Task: estimate the PET-OMAD-S (machine-learned potential) result for HfTi2TaN4 (space group P3m1).
Answer: Voigt–Reuss–Hill shear modulus 145.7 GPa, E_VRH 369.0 GPa, C11 486.2 GPa, C12 163.2 GPa, C13 141.6 GPa and C33 503.5 GPa

Q: What does PBE give for Pb6SnSe7 (space group I4/mmm)?
A: The Voigt–Reuss–Hill shear modulus is 27.48 GPa, the E_VRH is 68.96 GPa, the C11 is 81.72 GPa, the C12 is 46.79 GPa and the C13 is 12.23 GPa.

In experiments on unstrained ZrC (Fm-3m), the shear modulus is 166 GPa (isotropic average) and the Young's modulus is 400 GPa (298 K).
Q: What does LDA give for ZrC (space group F-43m) (in the unit cell of SnC)?
A: The Voigt–Reuss–Hill shear modulus is 33.95 GPa, the E_VRH is 94.95 GPa, the C11 is 180.1 GPa, the C12 is 143.7 GPa and the C44 is 51.40 GPa.

Task: estimate the PW91 result for zinc-blende AlP (space group F-43m).
Answer: Voigt–Reuss–Hill shear modulus 47.31 GPa, E_VRH 119.3 GPa, C11 126.4 GPa, C12 61.65 GPa and C44 61.00 GPa

In experiments on InN (P63mc), the C12 is 104 GPa (298 K). In experiments on InN (P63mc), the C11 is 225 GPa (film, grazing-incidence inelastic x-ray scattering), the C13 is 108 GPa (film, grazing-incidence inelastic x-ray scattering) and the C33 is 265 GPa (film, grazing-incidence inelastic x-ray scattering).
Task: estimate the PBEsol result for InN (remark: doubtful).
Answer: Voigt–Reuss–Hill shear modulus 52.79 GPa, E_VRH 140.1 GPa, C11 212.5 GPa, C12 107.9 GPa, C13 88.40 GPa and C33 221.6 GPa

Task: estimate the MACE-MPA-0 (machine-learned potential) result for MnFe2Ni5 (space group C222).
Answer: Voigt–Reuss–Hill shear modulus 89.28 GPa, E_VRH 228.0 GPa, Hill-averaged Poisson ratio 0.277, longitudinal acoustic velocity (polycrystalline average) 5.892 km/s, S-wave velocity of the polycrystalline material 3.274 km/s and elastic Debye temperature θ_D 481.4 K

Q: What does LDA give for CdZn2Se3 (space group P3m1)?
A: The Voigt–Reuss–Hill shear modulus is 24.13 GPa, the E_VRH is 64.46 GPa, the C11 is 101.2 GPa, the C12 is 47.00 GPa and the C13 is 43.71 GPa.

Q: What does MACE-MPA-0 (machine-learned potential) give for ordered Sc0.5In0.5N (space group R-3m)?
A: The Voigt–Reuss–Hill shear modulus is 102.3 GPa, the E_VRH is 255.4 GPa, the C11 is 334.8 GPa, the C12 is 106.3 GPa, the C13 is 78.89 GPa and the C33 is 325.4 GPa.

Q: What does MACE-MPA-0 (machine-learned potential) give for Zr3Ti3WN7 (space group Cm)?
A: The Voigt–Reuss–Hill shear modulus is 99.10 GPa, the E_VRH is 261.5 GPa, the Hill-averaged Poisson ratio is 0.319, the longitudinal acoustic velocity (polycrystalline average) is 7.000 km/s, the S-wave velocity of the polycrystalline material is 3.607 km/s and the elastic Debye temperature θ_D is 542.5 K.

Q: What does GFN1-xTB (tight binding) give for ordered AlAs0.75P0.25 (space group P-43m)?
A: The Voigt–Reuss–Hill shear modulus is 30.47 GPa, the E_VRH is 79.69 GPa, the C11 is 95.29 GPa, the C12 is 56.05 GPa, the C44 is 40.92 GPa and the Hill-averaged Poisson ratio is 0.308.

Q: What does MACE-MPA-0 (machine-learned potential) give for ordered MnSe0.5Te0.5 (space group P-6m2) (remark: not the ground state)?
A: The Voigt–Reuss–Hill shear modulus is 24.02 GPa, the E_VRH is 61.28 GPa, the C11 is 77.52 GPa, the C12 is 36.72 GPa, the C13 is 27.62 GPa and the C33 is 71.88 GPa.

Q: What does SevenNet-0+D3(BJ) (machine-learned potential) give for ZnIn2Se4 (space group Aem2)?
A: The Voigt–Reuss–Hill shear modulus is 15.03 GPa, the E_VRH is 39.42 GPa, the highest zone-center phonon frequency of the computed cell is 206.6 cm-1, the configurational energy (I-4 ordering taken as zero) is 9.041 meV/atom, the Hill-averaged Poisson ratio is 0.312 and the longitudinal acoustic velocity (polycrystalline average) is 3.186 km/s.